Compound	Space group	Case	Functional	Remark	Result	lab value
PaBiCl8	Pnma, orthorhombic	-	rev-vdW-DF2	-	volume 32.4 Å³ per atom	-
CuCoVTiCa	P3m1, trigonal	-	DFT (r2SCAN)	-	density 4.49 g/cm³; energy above competing phases 90 meV/atom; cohesive energy 4.13 eV/atom; states at Fermi level 0.64 per eV per atom	-
barite-type caesium perchlorate	-	-	DFT (r2SCAN)	-	volume 19.4 Å³ per atom	CsClO4 (F-43m): volume 21.01 Å³/atom (diffraction)
Ni2SiO5	P-1, triclinic	-	r2SCAN+U	-	energy of formation -1.67 eV per atom	-
GeSb2Se7	P-1	-	r2SCAN+rVV10	-	density 4.92 g/cm³; energy above competing phases 41 meV/atom; cohesive energy 3.05 eV/atom	-
FeMnCeCaO6	P2_1, monoclinic	-	DFT (r2SCAN)	-	density 5.72 g/cm³; cohesive energy 5.82 eV/atom; states at Fermi level 0.551 per eV per atom	-
Y2Si	I4/mmm, tetragonal	-	DFT (r2SCAN)	the magnetic order is undecided	largest atomic moment 0.12 μB; magnetisation 0.07 T; size of the spin polarisation at Fermi level 16 %; lead of parallel spins over the best other order 3 meV per magnetic atom	-
Ni2CrGeO6	P1	-	r2SCAN+U	-	density 5.83 g/cm³; energy above competing phases 62 meV/atom	-
V3Al2S6	P-31c, trigonal	double counting: following, bands: pbesol, kelvin: 600	PBEsol+DMFT at 600 K, paramagnetic	-	gap of the paramagnet by DMFT 1.5 eV; paramagnet's largest lasting local moment along one axis by DMFT 2.89 μB; largest instantaneous local moment along one axis by DMFT 3.04 μB	-
Mn2HfMg	P1, triclinic	-	DFT (r2SCAN)	the magnetic order is undecided	largest atomic moment 3.60 μB; magnetisation 0.03 T; size of the spin polarisation at Fermi level 5 %; lead of parallel spins over the best other order -133 meV per magnetic atom	-
GdAsO3	P6_3/mmc, hexagonal	-	DFT (r2SCAN)	-	largest atomic moment 6.87 μB; magnetisation 0.00 T; lead of parallel spins over the best other order -3 meV per magnetic atom	-
Zn3CrP4	R-3m, rhombohedral	-	r2SCAN+rVV10	-	density 4.32 g/cm³; energy above competing phases 170 meV/atom; cohesive energy 3.06 eV/atom; states at Fermi level 0.16 per eV per atom	-
berlinite-type boron orthophosphate	-	-	DFT (r2SCAN)	-	net moment 0.00 μB per atom	-
Ba3ScInN4	Pnna	-	DFT (r2SCAN)	-	energy of formation -0.87 eV per atom	-
Li4Mn3VP4O16	Pm, monoclinic	-	r2SCAN+U	-	shear modulus 49 GPa; Young's modulus 125 GPa	-
Be2Nb2O7	P-1	-	DFT-PBEsol	-	volume 10.4 Å³ per atom	-
CoZnSr2O4	Cmc2_1, orthorhombic	-	r2SCAN+U	-	volume 14.7 Å³ per atom	-
Ga3Mn4Hf2C3	Cmcm, orthorhombic	-	DFT (r2SCAN)	-	density 9.07 g/cm³; energy above competing phases 93 meV/atom; cohesive energy 5.16 eV/atom; states at Fermi level 0.35 per eV per atom	-
phosphorus(V) nitride	P2_1/c, monoclinic	(100) slab	DFT (r2SCAN)	-	surface energy 0.88 J/m²	-
LaGaO2	P4/nmm	-	DFT (r2SCAN)	-	volume 17.2 Å³ per atom	-
V3Ti3ScMgN8	Cm, monoclinic	-	DFT (r2SCAN)	-	net moment 0.00 μB per atom	-
SiB12C2	Cm, monoclinic	-	a learned potential, on a structure that the potential relaxed and DFT didn't	-	volume by a learned potential, on a structure that it relaxed and DFT didn't 7.93 Å³ per atom; formation energy by a learned potential, on a structure that it relaxed and DFT didn't -0.063 eV per atom; energy above rivals by a learned potential, on a structure that it relaxed and DFT didn't 37 meV per atom	-
CrGa2ScSe6	R-3m, rhombohedral	-	r2SCAN+rVV10	-	largest atomic moment 2.96 μB; magnetisation 0.14 T; size of the spin polarisation at Fermi level 47 %; lead of parallel spins over the best other order 5 meV per magnetic atom	-
In2Ag5La	P4/mmm, tetragonal	-	DFT (r2SCAN)	-	density 8.77 g/cm³; energy above competing phases 131 meV/atom; cohesive energy 3.01 eV/atom; states at Fermi level 0.36 per eV per atom	-